Computed values

compound; space group; case; theory; remark; result; observed
HgZnTe₂; No. 1; Bi dopant on a Zn site (site 1 of 3), 1 in 6; HSE06; -; "theoretical largest eigenvalue gap in the neighborhood of the Fermi level 0.977 eV; theoretical energy gap between occupied and unoccupied states 0.000 eV"; -
Ga2BP3; P3m1; neutral P vacancy (next to 1 B), 24-atom cell, from the pure elements; PBEsol; -; formation energy 2.74 eV; -
tungsten dioxydichloride (WO₂Cl₂); No. 9; 2D sheet, 1 layer; GW (G0W0 from r2SCAN); -; theoretical minimum direct band gap 5.104 eV; bulk WO2Cl2 (Cc): band gap = 2.8 eV (UV-vis diffuse reflectance)
MgLa₂Au₃Ga₄; No. 115; neutral Mg self-interstitial, 30-atom cell, from the pure elements; r2SCAN; -; formation energy 2.03 eV; -
SrCuGaSi2; I-4m2; neutral Cu-on-Si antisite, 25-atom cell, from the pure elements; r2SCAN; -; formation energy -0.06 eV; -
Sc₄C₃; No. 220; -; rev-vdW-DF2; -; "theoretical largest eigenvalue gap in the neighborhood of the Fermi level 0.332 eV; theoretical energy gap between occupied and unoccupied states 0.332 eV"; -
InAlSb₂; No. 6; neutral Al self-interstitial, 48-atom cell; TASK; -; "theoretical largest eigenvalue gap in the neighborhood of the Fermi level 0.943 eV; theoretical energy gap between occupied and unoccupied states 0.000 eV"; -
TiRh2; -; (010) film, about 12 Å thick, with Mn for the outermost Ti; HSE03; -; total magnetic moment per atom 0.63 μB per atom; -
Cs2SnHgBr6; R-3; (10-10) surface, 9.2 Å film; HSE06; doubtful: the cells may differ in a second way, such as a distortion that only some of them made, so their differences needn't come from the stated change; surface energy per unit area 0.01 J/m2; -
MoWRh₆Al₄; No. 139; -; PBEsol; -; "polycrystalline longitudinal sound velocity 6.430 km s⁻¹; polycrystalline shear wave velocity 3.646 km s⁻¹; elastic Debye temperature θ_D 506.7 K"; -
La₅Se₄S(100) surface; No. 139; 6.3 Å film; TASK; -; WF 1.31 eV; -
Rb2MgZn2Se4; C2/m; -; PBEsol; -; frequency of the lowest Γ-point optical mode (negative values denote imaginary frequencies) 55.00 cm^-1; -
Mn₃Co₄Si; No. 139; Al dopant on a Si site, 1 in 4; r2SCAN+rVV10; -; substitution energy E_sub 0.58 eV; -
hexagonal zirconium monoxide; -; Rh dopant on a Zr site (6-fold site), 1 in 18; LDA; -; electronic DOS in a window of about ±0.4 eV centered on the Fermi energy 0.244 states/eV per atom; -
SrCaMnO₄; No. 107; neutral antisite Mn on the Sr sublattice, 28-atom cell, from the pure elements; r2SCAN; -; formation energy 3.72 eV; -
NaBa₄B₃N₆; No. 229; neutral antisite Na on the Ba sublattice, 28-atom cell, from the pure elements; SevenNet-l3i5 (machine-learned potential); -; formation energy 2.12 eV; -
Zr₃Pt₃ZnAl₂(010) surface; No. 38; 6.1 Å film; r2SCAN+SOC; doubtful: it includes the strain energy of another functional's geometry; surface energy per unit area 2.18 J/m2; -
barium zincate (BaZnO₂); No. 33; (010) face, 3.7 Å film; MACE-MPA-0+D3(BJ) (machine-learned potential); -; surface energy per unit area 0.58 J/m2; -
Co₃PtNi₂; -; slab cut parallel to the (100) plane, about 11 Å thick (on the ordered crystal's own axes), with Pd for the outermost Ni; HSE06; doubtful: the cells may be in different spin or electronic states, so their differences needn't come from the stated change; "electronic DOS in a window of about ±0.2 eV centered on the Fermi energy 0.258 states/eV per atom; degree of spin polarisation around E_F -3.18 %; maximum atom-resolved spin moment 2.291 μ_B"; -
Ir3Co4; I4/mmm; -; r2SCAN; -; total magnetic moment per atom 1.30 μB per atom; -
OsSbTe(010) surface; No. 14; 9.8 Å film; r2SCAN; -; surface energy per unit area 1.12 J/m2; -
Zr₂Nb₃TaGe₄; No. 6; -; r2SCAN; -; "electronic DOS in a window of about ±0.4 eV centered on the Fermi energy 0.347 states/eV per atom; excess enthalpy over a mechanical mixture of P4/m Zr₅TaGe₄ and P4/m Nb₅TaGe₄ -7.135 meV atom⁻¹"; -
thallium manganese chloride (TlMnCl₃); No. 62; -; SevenNet-l3i5 (machine-learned potential); -; cell volume per atom 26.4 Å³ per atom; -
Zr4Au4Al3Ga; P-43m; -; PBEsol; -; bulk modulus K 129 GPa; -